Simulation summary

When HfGeO4 (space group Cmmm) is calculated with PW91, the hole mass (harmonic mean over directions) is 1.668 m_e.
We ran PET-MAD-S 1.6 (machine-learned potential) on Ba2LaCu3O7 (space group Pmmm) (-2% uniaxial strain along [001]) and found that its volume is 14 Å³ per atom.
We ran PET-OMat-S (machine-learned potential) on monoclinic Co₃Se₄ and found that its volume is 16 Å³ per atom. Experiment gives it a volume of 16.40 Å³/atom (diffraction).
When Sn₂SSe₃ (space group P3̄m1) (ordered P3̄m1 structure with 25% unlike-atom pairs) is calculated with LDA, the energy relative to the P3m1 order is 0.264 meV/atom.
We ran MS2 on Cd₂SeS (space group P6₃mc) and found that its volume is 27 Å³ per atom.
When W₂Mo₂S₃Se₅ (space group P3m1) (biaxially strained by -2% in the (0001) plane) is calculated with MACE-MPA-0+D3(BJ) (machine-learned potential), the volume is 19 Å³ per atom.
When Cd₄P₆ICl (space group C2) is calculated with r²SCAN, the lattice constant a is 8.191 Å, the lattice constant b is 9.226 Å, the lattice constant c is 7.567 Å, the density is 4.705 g/cm³, the mean distance to the nearest neighbour is 2.432 Å and the β of the conventional cell is 99.98 °.
We ran PET-MAD-S 1.6 (machine-learned potential) on Ta₄CN₂ (space group I4/mmm) and found that its energy of formation is -0.9 eV per atom.
When VSnAs2Cl2 (space group P2/m) (at 1.5 GPa) is calculated with rVV10, the lattice constant a is 5.555 Å, the lattice constant b is 3.263 Å, the lattice constant c is 7.751 Å, the density is 4.886 g/cm³, the mean distance to the nearest neighbour is 2.468 Å and the shortest distance from As to its first shell of neighbours is 2.428 Å.
We ran PBE on Mg10CdPb (space group P-62m) and found that its volume is 23 Å³ per atom.
We ran r²SCAN on Sc4In3YN8 (space group Pm) and found that its lattice constant a is 5.673 Å, its lattice constant b is 3.279 Å, its lattice constant c is 10.77 Å, its density is 6.103 g/cm³, its mean distance to the nearest neighbour is 2.279 Å and its β of the conventional cell is 99.99 °.
When WNbO₄ (space group Cmmm) is calculated with revPBE, the density of states within about 0.2 eV of the Fermi level is 0.519 states/eV per atom.